Computed values

Crystal & Symmetry & System & observed & Theory & Remark & Result \\
\hline
orthorhombic zirconium(IV) selenide & Pca2$_{1}$ & - & - & LAK & - & mean electron effective mass 1.23 m_e \\
rhombohedral ordered InSe$_{0.75}$S$_{0.25}$ & R3m & - & - & LDA & - & theoretical widest gap near the Fermi level 0.280 eV; theoretical gap between filled and empty levels 0.280 eV \\
cubic Co1 Fe1 In1 Zr1 & F-43m & Ta$_{\mathrm{Zr}}$ defect, 25% Ta doping & - & GGA-PBEsol & - & density of states within about 0.4 eV of the Fermi level 0.735 states/eV per atom \\
Ca2ZrO4 & Pbam & (100) surface, 14.2 Å film & - & rigid-ion Morse (force field) & - & surface energy 1.63 J/m2 \\
rhombohedral Ge1 In1 Sb1 Te4 & R3m & 2D sheet, 2 monolayers & - & HSE03 & doubtful & electron affinity 4.33 eV \\
trigonal Pt2 Se6 Ta1 & P-3m1 & - & - & rVV10 & - & density of states within about 0.4 eV of the Fermi level 0.324 states/eV per atom \\
BaYMnS4 & P21/m & neutral Y-on-Mn antisite, 28-atom cell, from the pure elements & - & GGA-PBEsol & - & formation energy -1.96 eV \\
tetragonal dicobalt boride & I4/mmm & - & - & r²SCAN & doubtful: the cells may be in different spin or electronic states, so their differences needn't come from the stated change & bulk modulus 244 GPa \\
elpasolite caesium sodium bismuth chloride & - & S$_{\mathrm{Cl}}$ defect, 1/18 substitution & undoped Cs2NaBiCl6 (Fm-3m): optical gap 3.1 eV (powder, diffuse reflectance) & r2SCAN+D4 & - & theoretical widest gap near the Fermi level 3.572 eV \\
orthorhombic Ca2 Ge1 P2(1 0 0) surface & Cmc2$_{1}$ & film thickness 3.8 Å & - & r²SCAN & - & theoretical smallest direct gap 1.274 eV \\
Ti3ZnAl2 & P4/mmm & Pb substituting for Al, 1 in 18 & - & LDA & doubtful: it includes the strain energy of another functional's geometry & substitution energy 1.20 eV \\
orthorhombic Al1 Ca2 Ga3 Ni4 & C222 & - & - & MACE-MPA-0 (machine-learned potential) & - & volume 17.0 Å³/atom \\